NiRh2IrAl4 (No. 123) by DFT-r2SCAN -> volume 13 Å³/atom
ordered KW1.5Mo1.5Se3 (No. 6) by DFT-r2SCAN -> volume 24 Å³/atom
VBr2 (No. 34) by r²SCAN+rVV10 -> volume 24 Å³/atom
AgSn (No. 194) by DFT-r2SCAN -> volume 23 Å³/atom
Zr4Ta2N3 (P4mm) by DFT-PBEsol -> volume 14 Å³/atom
Na3MgVO5 (No. 12) by DFT-r2SCAN -> volume 10 Å³/atom
BeAl2S4 (No. 227) by r²SCAN+rVV10 -> volume 16 Å³/atom
LiV2O4 (No. 12) by r²SCAN+U -> volume 11 Å³/atom; vs experimental value: LiV2O4 (Fd-3m): volume 10.00 Å³/atom (295 K, diffraction)
NbTc2Ga (No. 225) by DFT-r2SCAN -> volume 15 Å³/atom
Ba5In4Te4S7 (No. 44) by HSEsol -> volume 31 Å³/atom; vs experimental value: volume 31.43 Å³/atom (293 K, diffraction)
LuInTeO6 (P321) by r²SCANh -> volume 13 Å³/atom
PdSn (P213) by DFT-r2SCAN -> volume 19 Å³/atom; vs experimental value: PdSn (Pnma): volume 18.74 Å³/atom (diffraction)